With DFT (r2SCAN), we obtain for Ag3Au2 [No. 139] (external pressure of 3 GPa) (remark: without LO-TO splitting) an ω_max(Γ) of 152 cm⁻¹.

Calculations on CuK4TlO2S [No. 123] with HISS+SOC (remark: without LO-TO splitting) yield an ω_max(Γ) of 620 cm⁻¹.

Calculations on Al3CuNbTa [No. 160] (+2% axial strain in the [1-100] direction) with DFT (PBEsol) (remark: without LO-TO splitting) yield an ω_max(Γ) of 531 cm⁻¹.

Calculations on NiTe [R-3m] (+2% uniaxial strain along [1-100], other dimensions held) with HSE06+D3(BJ) (remark: without LO-TO splitting) yield an ω_max(Γ) of 252 cm⁻¹.

Calculations on LiNbS3 [R3c] with MACE-MPA-0 (machine-learned potential) (remark: without LO-TO splitting) yield an ω_max(Γ) of 415 cm⁻¹.

With DFT (PBEsol), we obtain for beta′-ZnAu (remark: without LO-TO splitting) an ω_max(Γ) of 144 cm⁻¹.

With r²SCAN+rVV10, we obtain for OsTlOCl4 [C2/m] (remark: without LO-TO splitting) an ω_max(Γ) of 781 cm⁻¹.

Calculations on C11b AlCr2 (biaxially strained by +0.8% in the (110) plane) with DFT (r2SCAN) (remark: without LO-TO splitting) yield an ω_max(Γ) of 401 cm⁻¹.

With hybrid DFT (HSE06), we obtain for AlPd2Y [No. 194] (external pressure of 6 GPa) (remark: without LO-TO splitting) an ω_max(Γ) of 305 cm⁻¹.

Calculations on Mg2SrH6 [No. 162] ((11-20) plane strained biaxially by -2.25%, remaining dimensions unchanged) with hybrid DFT (HSE06) (remark: without LO-TO splitting) yield an ω_max(Γ) of 1394 cm⁻¹.

With DFT (r2SCAN), we obtain for Pd2TaTiSi2 [No. 38] (constrained to the TiTaNi2Si2 lattice) (remark: without LO-TO splitting) an ω_max(Γ) of 427 cm⁻¹.

With DFT (PBEsol), we obtain for HfZrN2O [I4mm] (at 12 GPa) (remark: without LO-TO splitting) an ω_max(Γ) of 866 cm⁻¹.

With DFT (LDA), we obtain for SO2 [No. 41] (external pressure of 3 GPa) (remark: without LO-TO splitting) an ω_max(Γ) of 1215 cm⁻¹. Measurements on SO2 (Aea2) at ambient pressure find a highest zone-centre phonon of 1322 cm⁻¹ (infrared absorption).

With PET-MAD-S 1.6 (machine-learned potential), we obtain for SnZnAu2Sr [No. 119] (remark: without LO-TO splitting) an ω_max(Γ) of 154 cm⁻¹.

With DFT (r2SCAN), we obtain for Al2MgO4 [No. 63] (+0.75% axial strain in the [100] direction) (remark: without LO-TO splitting) an ω_max(Γ) of 807 cm⁻¹. When unstrained Al2MgO4 (cubic spinel, Fd-3m) is measured, the highest zone-centre phonon is 768 cm⁻¹ (single crystal, confocal Raman).

With DFT (r2SCAN), we obtain for BiAgCd [No. 186] (remark: without LO-TO splitting) an ω_max(Γ) of 115 cm⁻¹.